Calculated properties

compound & space group & system & theory & result & experiment \\
\hline
YCo8O4(PO4)3F4 & P1 & - & r2SCAN+U & computed minimum direct energy gap 0.90 eV & - \\
Ba$_{3}$CaZr$_{4}$O$_{12}$ & I4mm, no. 107 & - & hybrid DFT (HSE06) & computed minimum direct energy gap 4.89 eV; computed band gap with SOC 4.76 eV & - \\
KAg$_{3}$TiSe$_{4}$ & P-43m, no. 215 & - & hybrid DFT (HSE06) & computed minimum direct energy gap 2.72 eV; computed band gap with SOC 2.16 eV & - \\
Zr$_{3}$SnO$_{8}$ & P1, no. 1 & spin polarization neglected & DFT (r2SCAN) & computed minimum direct energy gap 4.08 eV & - \\
ferroelectric orthorhombic hafnium dioxide & - & - & hybrid DFT (HSE06) & computed minimum direct energy gap 6.34 eV & HfO2 (phase not stated): smallest direct gap = 5.9 eV \\
alpha-TeO2 & P41212 & no spin & r2SCAN+U & computed minimum direct energy gap 3.50 eV & TeO2 (alpha-TeO2 (paratellurite), P41212): smallest direct gap = 3.79 eV (powder, diffuse reflectance spectroscopy) \\
Tl2Hg3Te4 & C2/c & - & hybrid DFT (HSE06) & computed minimum direct energy gap 1.31 eV & optical gap = 0.9 eV (at an unstated temperature) \\
MgZn$_{2}$O$_{3}$ & Cmc2$_{1}$, no. 36 & - & hybrid DFT (HSE06) & computed minimum direct energy gap 3.41 eV; crystal density 4.72 g/cm3; E$_{hull}$ (compound itself excluded from the hull) 25 meV/atom & MgZn2O3 (alloy, P63mc): band gap = 3.99 eV (film, optical transmission) \\
CaZrGe$_{2}$O$_{7}$ & C2, no. 5 & - & hybrid DFT (HSE06) & computed minimum direct energy gap 6.00 eV & - \\
Sr$_{2}$AgO$_{2}$Cl & R-3m, no. 166 & - & hybrid DFT (HSE06) & computed minimum direct energy gap 4.41 eV; computed band gap with SOC 4.18 eV & - \\
V$_{7}$O$_{13}$ & P-1, no. 2 & - & hybrid DFT (HSE06) & computed minimum direct energy gap 0.45 eV & - \\
Rb$_{2}$Ca(CO$_{3}$)$_{2}$ & R-3m, no. 166 & - & hybrid DFT (HSE06) & computed minimum direct energy gap 6.55 eV; computed band gap with SOC 6.55 eV & - \\
Sr$_{8}$P$_{5}$F & I-4, no. 82 & - & hybrid DFT (HSE06) & computed minimum direct energy gap 1.70 eV; computed band gap with SOC 1.68 eV & - \\
SnTe (tin monotelluride) & Pnma, no. 62 & - & r2SCAN+rVV10 & computed minimum direct energy gap 0.76 eV & SnTe (NaCl type, Fm-3m): band gap = 0.3 eV \\
BaGeTeO6 & P-6c2 & - & hybrid DFT (HSE06) & computed minimum direct energy gap 5.32 eV & - \\
ordered In$_{0.75}$Ga$_{0.25}$P & P-43m, no. 215 & - & hybrid DFT (HSE06) & computed minimum direct energy gap 1.58 eV; computed band gap with SOC 1.55 eV & In0.75Ga0.25P (P63mc): band gap = 1.6 eV (nanostructure, 10 K, photoluminescence assigned to band-to-band emission) \\